| Compound | Space group | Case | Method | Remark | Result | observed |
|---|---|---|---|---|---|---|
| Zr₂InAl | #123 | ε_biax = +0.5% in the (100) plane | DFT (LDA) | - | density of states N(E) averaged over approximately E_F ± 0.2 eV 0.714 states/eV per atom; mean Fermi speed 3.943 10⁵ m/s; total energy per atom referenced to zero strain 0.600 meV per atom; average in-plane stress (tensile positive) 1.008 GPa | - |
| Cs2HfBr5I | I4mm | +2% uniaxial strain along [110] | DFT-PBEsol | without LO-TO splitting | highest Γ-point phonon frequency 195 cm-1 | - |
| Hg₅STe₄ | #44 | - | PET-OMAD-S (machine-learned potential) | - | ΔH_f -0.13 eV/atom | - |
| HfZrGe2O8 | I-4m2 | +1.6% biaxial strain in the (100) plane | DD-r2SCANH | - | calculated E_g (direct) 7.173 eV | - |
| BeZn₄S₄Te | #160 | -2.4% axial strain in the [11-20] direction | DFT-PBEsol | - | mean atomic volume 19.6 Å³/atom | - |
| Ge₂CN₄ | #41 | - | DFT-r2SCAN | - | ΔH_f 0.00 eV/atom | - |
| Li₃Ga₃SSe₅ | #8 | - | BEEF-vdW | - | density of states N(E) averaged over approximately E_F ± 0.4 eV 0.461 states/eV per atom | - |
| InGa₂As₃ | #36 | - | DFT-r2SCAN | - | ΔH_f -0.41 eV/atom | - |
| BeMgSn₂As₄ | #82 | - | DFT-PBEsol | - | mean atomic volume 24.5 Å³/atom | - |
| Na₂ScInCl₆ | #146 | - | DFT-HSE06 | - | calculated bandgap energy 3.95 eV | - |
| Nb₂TiSiC₄ | #156 | +1.5% shear, axes [1-100] and [0001] | DFT-r2SCAN | - | mean nearest-neighbour distance 1.996 Å; shortest Nb–neighbor distance in the first coordination shell 2.060 Å; first-shell Nb bond distance (max.) 2.087 Å | - |
| K₂NaIrH₆ | #225 | ε_biax = +0.8% in the (110) plane | DSH | - | calculated bandgap energy 5.88 eV | - |
| MoO3 | R-3c | - | DFT-PBEsol | - | calculated bandgap energy 0.26 eV | MoO3 (Pnma): optical gap = 3.0 eV (optical absorption) |
| MoGeO₂ | #12 | -3% biaxial strain in (010), no Poisson relaxation | DFT (LDA) | - | density of states N(E) averaged over approximately E_F ± 0.2 eV 0.322 states/eV per atom; mean Fermi speed 6.402 10⁵ m/s; total energy per atom referenced to zero strain 28.13 meV per atom; average in-plane stress (tensile positive) -14.80 GPa | - |
| Cd₂Sc₃InO₈ | #166 | ε_biax = -2.4% in the (0001) plane | DFT-r2SCAN | - | static k value 13.0 | - |
| RbY₂TlTe₄ | #187 | - | DD-r2SCANH | - | calculated E_g (direct) 3.022 eV | - |
| AgGa₄AlS₈ | #111 | - | TM | doubtful: the cell isn't fully relaxed | CBM effective mass 0.26 mₑ | - |
| GaGeO3 | P-31m | - | PET-OMat-S (machine-learned potential) | - | elastic constant C44 25.51 GPa; Poisson's ratio from the Hill-averaged bulk and shear moduli 0.310; aggregate compressional wave velocity V_P 6.044 km s⁻¹; transverse sound velocity v_t of the polycrystalline aggregate 3.172 km s⁻¹; elastic Debye temperature θ_D 447.9 K | - |
| In₅PAs₄ | #44 | - | PET-MAD-S 1.6 (machine-learned potential) | - | bulk modulus K 57 GPa | - |
| Mg₆CuZn | #139 | - | PET-OMat-S (machine-learned potential) | without LO-TO splitting | highest Γ-point phonon frequency 248 cm-1 | - |
| MgLuCu₃Ag | #160 | - | PET-OMAD-S (machine-learned potential) | - | mean atomic volume 15.8 Å³/atom | - |
| CaLiSn | #139 | - | PBEsol+D3(BJ) | - | density of states N(E) averaged over approximately E_F ± 0.2 eV 0.594 states/eV per atom | - |
| Pb₂ZrTiO₆ | #8 | ε_biax = -1.5% in the (010) plane | DFT-r2SCAN | - | frequency of the lowest Γ-point optical mode (negative values denote imaginary frequencies) 29.43 cm-1 | - |
| YScAg₂S₄ | #35 | - | PET-MAD-S 1.6 (machine-learned potential) | - | bulk modulus K 70 GPa | - |
| InNbO₄ | #30 | - | r2SCAN+D3(BJ)-ATM | - | mean atomic volume 12.1 Å³/atom | InNbO4 (P2/c): volume = 11.96 Å³/atom (diffraction) |
| Sc4Ir2Pt | R-3m | - | DFT-r2SCAN | - | density of states N(E) averaged over approximately E_F ± 0.2 eV 0.510 states/eV per atom | - |
| FeNiAl₂ | #123 | - | DFT-HSE06 | - | calculated bandgap energy 0.00 eV | - |
| Ir2RhPt | Pmm2 | - | DFT-HSE06 | - | calculated bandgap energy 0.00 eV | - |
| Ca₆Mg₂Cu₃Ag | #107 | - | PET-OMat-S (machine-learned potential) | - | ΔH_f -0.09 eV/atom | - |
| CdZnSi₂SbP₃ | #1 | - | DFT-PBEsol | - | CBM effective mass 0.28 mₑ | - |
| InGa₃P₂As₂ | #156 | at 4 GPa | DFT-r2SCAN | - | mean atomic volume 21.8 Å³/atom | - |
| TaW₂Mo₂ | #139 | - | BEEF-vdW | - | ΔH_f -0.08 eV/atom | - |